Calculated properties

crystal & symmetry & system & functional & result & experiment \\
\hline
Zn₂Pb₅Se₃Te₄ & Imm2 & - & PBEsol & calculated Eg 0.00 eV & - \\
Al₂GaPdIr₂Ta₃ & Amm2 & - & PBEsol & mean atomic volume 15.4 Å³/atom & - \\
GaSc₃N₂ & P6₃/mmc & - & r2SCAN & mean atomic volume 14.3 Å³/atom & - \\
CoNi3Cu4 & P4mm & - & OFR2 & density of electronic states g(E) within roughly 0.2 eV on either side of the Fermi level 0.704 states/eV per atom; spin polarization P close to the Fermi level -51.10 %; maximum local spin moment 1.720 Bohr magnetons & - \\
Co₂ZrAs₂ & P3̄m1 & lattice parameters set to ZrCo₂P₂ values & PBEsol+DMFT & largest lasting magnetic moment of any d shell in the paramagnetic regime 0.140 Bohr magnetons; largest instantaneous d-shell moment m_inst 1.366 Bohr magnetons; quasiparticle mass renormalization 1.251 & - \\
AlInS₂ & C2/c & lattice parameters set to InAlSe₂ values & SCAN0 & calculated smallest direct gap 2.245 eV & - \\
Tl3AsS3 & R3m & -1.6% biaxial strain in the (0001) plane & LAK & ΔE vs. the undeformed cell 1.288 meV per atom; direction-averaged in-plane stress σip (positive for tension) -0.380 GPa & - \\
Fe₂Ba₃GeO₉ & P3̄m1 & lattice parameters set to Ba₃Fe₂SnO₉ values & PBEsol+SOC & density of electronic states g(E) within roughly 0.4 eV on either side of the Fermi level 0.316 states/eV per atom; maximum local spin moment 3.200 Bohr magnetons; largest orbital moment magnitude on any atom 0.021 Bohr magnetons & - \\
Mo3InO9 & P6mm & +3.6% uniaxial strain along [0001] & vdW-DF-cx & net magnetic moment μ 0.04 μ_B/atom & - \\
LaF₃ & Pmmn & - & PBE0-1/3 & calculated Eg 11.28 eV & LaF3 (P-3c1): optical gap 10.1 eV (295 K, synchrotron VUV absorption edge) \\
CuCo₃Nb₂ & R3̄m & - & HSE06 & formation enthalpy 0.40 eV atom⁻¹ & - \\
TiSSe & - & two-dimensional structure & r2SCAN & lowest Γ-point phonon frequency excluding acoustic modes (imaginary reported as negative) 60.77 1/cm & - \\
W₅Ti₇ & Cmmm & -1.5% (001) biaxial strain & r2SCAN & calculated Eg 0.00 eV & - \\
VMgI₄ & P2/m & - & rev-vdW-DF2 & net magnetic moment μ 0.50 μ_B/atom & - \\
Al₄MgY & F4̄3m & - & SevenNet-0 (machine-learned potential) & mean atomic volume 19.5 Å³/atom & - \\
La8Sb3As2S3 & C2/m & -1% uniaxial strain along [001] & r2SCAN & unit-cell edge length a 15.21 Å; lattice parameter b 8.878 Å; unit cell dimension c 8.730 Å; mass per unit volume 5.907 g/cm^3; mean nearest-neighbor separation 3.087 Å; shortest bond length from La to its first coordination sphere 3.039 Å & - \\